Computed values

* B4P3Bi (I-42m): SOGGA11 lowest optical phonon frequency at Γ (imaginary shown as negative) 173.9 cm^-1
* ordered In0.5Ga0.5F3 (R-3): AM05 (remark: doubtful) direction-averaged hole mass mh (harmonic mean) 3.225 m0
* CdPbHg4Se2Te4 (C2): evGW0@r2SCAN theoretical smallest valence-to-conduction band gap at the same k-point 2.207 eV
* CeCdPO (R-3m): BEEF-vdW largest atomic spin magnetic moment 0.912 Bohr magnetons
* cubic CaVO3: DFT (PBEsol) (remark: doubtful) average volume per atom 11 A^3/atom
* hcp nickel (P6_3/mmc), biaxial ε∥ = -1%, (10-10) plane: MACE-MPA-0 (machine-learned potential) average volume per atom 11 A^3/atom; vs expt.: unstrained Ni (Fm-3m): volume = 10.94 Å³/atom (diffraction)
* Mo2Ru7Co3 (Pm): hybrid DFT (HSE06) (remark: doubtful: the cells may be in different spin or electronic states, so their differences needn't come from the stated change) spin polarization P close to the Fermi level -2.56 %, largest atomic spin magnetic moment 2.104 Bohr magnetons
* TiCu2 (Cmcm), +0.75% uniaxial strain along [001]: EAM (force field) (remark: doubtful: it relaxed to a cell whose proportions differ from the given one's by over 8%) average volume per atom 14 A^3/atom
* Cu3Au-type VPt3: r2SCAN+SOC DOS near EF (about ±0.2 eV) 0.934 states/eV per atom, largest atomic spin magnetic moment 1.679 Bohr magnetons, largest orbital moment magnitude on any atom 0.051 Bohr magnetons; vs expt.: VPt3 (phase not stated): ordered moment = 1 μB (for V, 1.7 K, atomically ordered)
* CoNi3Al2 (Pmmm), all spins aligned parallel: DFT (LDA) average volume per atom 11 A^3/atom
* CsYS2 (R-3m): AK13 electron effective mass 0.79 m0
* Pu4BiN3 (Pm-3m): PET-OMat-S (machine-learned potential) bulk modulus K 90 GPa
* K2RuF6 (P-3m1): DFT (PBEsol) vt (polycrystal) 1.717 km/s, Debye characteristic temperature from elastic data 233.8 K
* LaLu2O4 (Cmcm): r2SCAN-L DOS near EF (about ±0.4 eV) 0.214 states/eV per atom
* Mn2AlSi (I4/mmm), ferromagnetic order: DFT (PBEsol) DOS near EF (about ±0.4 eV) 0.603 states/eV per atom, spin polarization P close to the Fermi level -39.77 %, largest atomic spin magnetic moment 1.930 Bohr magnetons
* BiSb3P4Te4 (P1): HSE06+D3(BJ) theoretical band gap Eg 0.6 eV
* AuSnBi (I4mm): BEEF-vdW average volume per atom 27 A^3/atom
* PtAlO4 (P-42_1m): DFT (PBEsol) average volume per atom 10 A^3/atom
* C26H12S8 (P-1): optB88-vdW (remark: doubtful) direction-averaged hole mass mh (harmonic mean) 1.145 m0
* CrOsCo4Al2 (R-3m): HSE12 theoretical band gap Eg 0.0 eV
* Hf5Pd (Cmmm): rSCAN DOS near EF (about ±0.2 eV) 1.097 states/eV per atom
* ordered W0.5Mo0.5AsBr (P3m1): DFT (LDA) direction-averaged hole mass mh (harmonic mean) 1.594 m0
* Ag2CuAlSe4 (I-4): DFT (PBEsol) theoretical band gap Eg 0.0 eV
* Be2SnGePAs3 (P1): r2SCAN50 theoretical band gap Eg 3.3 eV
* La4AgAuSi4 (Cm): DFT (PBEsol) lattice parameter a 11.12 Å, b lattice parameter 4.367 Å, unit cell dimension c 11.03 Å, calculated density 6.921 g/cm³, ⟨dNN⟩ 2.724 Å, conventional-cell β 119.3 degrees
* Lu2BiO2 (I4/mmm), under 4 GPa: DFT (r2SCAN) relative volume change -4.596 %
* Mo2Ru3 (I4/mmm): DFT (r2SCAN) average volume per atom 15 A^3/atom
* Cd3MnTe4 (R3m), treated as non-magnetic: DFT (r2SCAN) lattice parameter a 4.467 Å, unit cell dimension c 44.59 Å, calculated density 5.836 g/cm³, ⟨dNN⟩ 2.710 Å
* Zr2TiS6 (P-31c): r2SCAN+rVV10 ΔEf -1.8 eV per atom
* Mg6SnO8 (Fm-3m), +1.5% biaxial strain in (001), no Poisson relaxation: hybrid DFT (HSE06) electron effective mass 0.34 m0
* BaVAs2O8 (C2/m), biaxial ε∥ = +1%, (001) plane: hybrid DFT (HSE06) largest atomic spin magnetic moment 0.985 Bohr magnetons
* VMo5Sn2 (P-4m2): MACE-MPA-0 (machine-learned potential) (remark: without LO-TO splitting) top zone-centre optical mode 229 cm^-1